Computed values

[PBEsol] MgLuCuP2 (P3m1): volume = 17.8 Å³ per atom
[MACE-MPA-0 (machine-learned potential)] CdCoSnSe4 (I-4) (remark: not the ground state): volume = 27.6 Å³ per atom
[revTPSS] MgTlO6Cl (P312): volume = 11.2 Å³ per atom
[SevenNet-l3i5 (machine-learned potential)] MgSi2O5 (Cmcm): volume = 9.8 Å³ per atom
[HSE06+D3(BJ)] In3GaSe2S2 (R3m), at 4.5 GPa: volume = 23.2 Å³ per atom
[EAM (force field)] MoPd3 (Pmm2): volume = 15.6 Å³ per atom
[r2SCAN] BaZnSiGe2 (I4mm): volume = 21.8 Å³ per atom
[r2SCAN] Ga4PAs2Sb (I-4), -2% uniaxial strain along [110]: volume = 23.2 Å³ per atom
[PBEsol] TiNi4 (I4/m): volume = 11.2 Å³ per atom
[MS1] WN2 (Fd-3m), +2.4% biaxial strain in the (001) plane: volume = 26.2 Å³ per atom [experiment: unstrained WN2 (R-3m): volume 13.18 Å³/atom (diffraction)]
[N12] Mg2Si (Fm-3m), +1% biaxial strain in the (111) plane: volume = 20.2 Å³ per atom [experiment: unstrained Mg2Si (Fm-3m): volume 21.22 Å³/atom (diffraction)]
[PET-OMAD-S (machine-learned potential)] CdMg4SSe4 (Imm2): volume = 25.8 Å³ per atom